ordered Sn$_{0.1}$Si$_{0.4}$Ge$_{0.5}$ [I-4m2, no. 119], biaxial ε$_∥$ = +3%, (001) plane / GFN1-xTB (tight binding) / energy relative to the unstrained cell: 13.02 meV/atom / mean in-plane stress, positive in tension: 2.807 GPa
silver tin phosphide (Ag$_3$SnP$_7$) [P2$_1$/m, no. 11], biaxial ε$_∥$ = +1%, (001) plane / DFT-r2SCAN / longest distance from Sn to its first shell of neighbours: 2.871 Å / strain normal to the (001) plane: -0.432 %
Ni5AuZn6 [Pmmm], -0.5% uniaxial strain along [100] / DFT-r2SCAN / density of states within about 0.4 eV of the Fermi level: 0.318 states/eV per atom
osmium ruthenium boride (OsRuB$_4$) [Pmm2, no. 25] / DFT-PBEsol / lattice constant a: 2.857 Å / lattice constant b: 4.649 Å / lattice constant c: 4.042 Å / density: 10.35 g/cm³ / mean distance to the nearest neighbour: 1.932 Å / shortest distance from Ru to its first shell of neighbours: 2.160 Å
cubic diamond (carbon) / CHGNet 0.3.0 (machine-learned potential) (remark: without LO-TO splitting) / highest zone-center phonon: 985 cm-1 [experiment: highest zone-centre phonon 1333 cm⁻¹ (diamond, single crystal, confocal micro-Raman)]
beta-titanium, under 2 GPa pressure / DFT-r2SCAN / volume: 16.9 Å³/atom [experiment: Ti (Im-3m) at ambient pressure: volume 17.68 Å³/atom (298 K, diffraction)]
α-LiAlO2 [R-3m], +1% biaxial strain in the (0001) plane, other dimensions held / WC / energy relative to the unstrained cell: 2.428 meV/atom / mean in-plane stress, positive in tension: 4.599 GPa
strontium titanium tin oxide (Sr$_2$TiSnO$_6$) [I4/m, no. 87], biaxial ε$_∥$ = -3%, (100) plane / DFT-PBEsol / volume: 12.1 Å³/atom
rock-salt CaSe [Fm-3m] / DFT-r2SCAN / electron effective mass: 0.40 m_e
Al$_3$As$_2$P [Imm2, no. 44], -0.5% uniaxial strain parallel to [010] / PBE+D3 / hole mass (harmonic mean over directions): 0.274 m_e
ordered HfGe$_{0.5}$Si$_{0.5}$O$_4$ [Imm2, no. 44] / revTPSS / hole mass (harmonic mean over directions): 1.685 m_e
ordered PbHf$_{0.5}$Zr$_{0.5}$O$_3$ [P4/mmm, no. 123] / DFT-PBE (remark: doubtful) / electron effective mass: 0.26 m_e
CoAg [P-6m2], -3.6% uniaxial strain along [1-100] / DFT-PBEsol / volume: 13.7 Å³/atom
Ca2SnO4 [Pbam], +2.4% shear strain between [100] and [010] / DFT-PBEsol / mean distance to the nearest neighbour: 2.154 Å / shortest distance from Ca to its first shell of neighbours: 2.322 Å / longest distance from Ca to its first shell of neighbours: 2.786 Å
CSi2 [P-3m1] / DFT-r2SCAN / density: 2.473 g/cm³ / mean distance to the nearest neighbour: 1.996 Å / lattice constant a: 3.537 Å / lattice constant c: 8.452 Å / mean distance from the C site to its 4 nearest neighbours: 2.039 Å
CsCl-type HgMn [Pm-3m, no. 221], -1% uniaxial strain parallel to [001] / DFT-PBEsol / magnetic moment: 0.00 μB/atom
zinc tin oxide (ZnSn$_3$O$_4$) [P4mm, no. 99], under 3 GPa pressure / r2SCAN+rVV10 / lattice constant a: 3.788 Å / lattice constant c: 8.741 Å / density: 6.429 g/cm³ / mean distance to the nearest neighbour: 2.116 Å / shortest distance from Sn to its first shell of neighbours: 2.185 Å / longest distance from Sn to its first shell of neighbours: 2.230 Å
BaSrSn intermetallic [Imm2, no. 44] / DFT (LDA) / density of states within about 0.2 eV of the Fermi level: 0.986 states/eV per atom
Cr2Si [P-3m1] / DFT-PBE (remark: doubtful) / magnetic moment: 0.63 μB/atom
ilmenite-type ZnSnO3 [R-3] / PET-OMat-S (machine-learned potential) / volume: 11.9 Å³/atom
Li$_3$Hg intermetallic [Pm-3m, no. 221] / MACE-MPA-0 (machine-learned potential) / longitudinal speed of sound in a polycrystal: 2.947 km/s / transverse speed of sound in a polycrystal: 1.602 km/s / elastic Debye temperature: 204.2 K
ordered GaP$_{0.5}$As$_{0.5}$ [Cm, no. 8], -1.6% uniaxial strain parallel to [001] / MACE-MPA-0 (machine-learned potential) / energy relative to the unstrained cell: 1.642 meV/atom / uniaxial stress, positive in tension: -1.455 GPa
3C-silicon carbide [F-43m, no. 216], biaxial ε$_∥$ = +2%, (001) plane / PBE+D3(BJ) / computed smallest direct gap: 4.473 eV [experiment: unstrained SiC (3C, F-43m): smallest direct gap 6.0 eV (298 K)]
Na2ClF [P4/mmm] / DFT (LDA) / formation energy: -2.28 eV/atom